First-principles data

Calculations on Rb3VTe4 (I-43m) (in the K3VTe4 lattice) with HSE03 yield a computed smallest direct gap of 1.272 eV.
With HSE06, we obtain for Cd2CrAl3O8 (R-3m) ([11-20], [0001] shear strain component = +2.25%) an average distance from each atom to its closest neighbor of 1.961 Å, a minimum first-shell coordination distance d_min of Cr of 2.004 Å and a longest Cr bond length in the first coordination shell of 2.021 Å.
With PET-MAD-S 1.6+D3(BJ) (machine-learned potential), we obtain for CsLaZnF6 (P312) a VRH shear modulus G of 9.29 GPa, an E_VRH of 25.18 GPa, an elastic stiffness constant C11 of 54.18 GPa, an elastic stiffness constant C12 of 38.40 GPa, an elastic stiffness constant C13 of 19.39 GPa and an elastic stiffness constant C33 of 27.99 GPa.
Calculations on FeGa2Al6 (P-62m) with r2SCAN yield an atomic volume of 15.4 A^3/atom.
Calculations on xenon (P63/mmc) ((0001) in-plane biaxial strain of -2.4%) with LDA yield an E(ε) − E(0) of 3.959 meV/atom and an average in-plane stress (σ_xx + σ_yy)/2 (tensile > 0) of -0.455 GPa.
Calculations on A15 V3Ir (Pm-3n) with rVV10 yield a density of states within about 0.2 eV of the Fermi energy of 0.690 states/eV per atom.
With r2SCAN, we obtain for MgGa2 (I4/mmm) an atomic volume of 18.3 A^3/atom. Experiment gives MgGa2 (P63/mmc) a volume of 19.01 Å³/atom (diffraction).
With GFN1-xTB (tight binding), we obtain for W3MoS8 (Imm2) (-3% biaxial strain in the (010) plane) (remark: doubtful: it relaxed to a cell whose proportions differ from the given one's by over 8%) a m_h* (harmonic average over directions) of 0.982 m0, an E(ε) − E(0) of 23.04 meV/atom and an average in-plane stress (σ_xx + σ_yy)/2 (tensile > 0) of -7.577 GPa.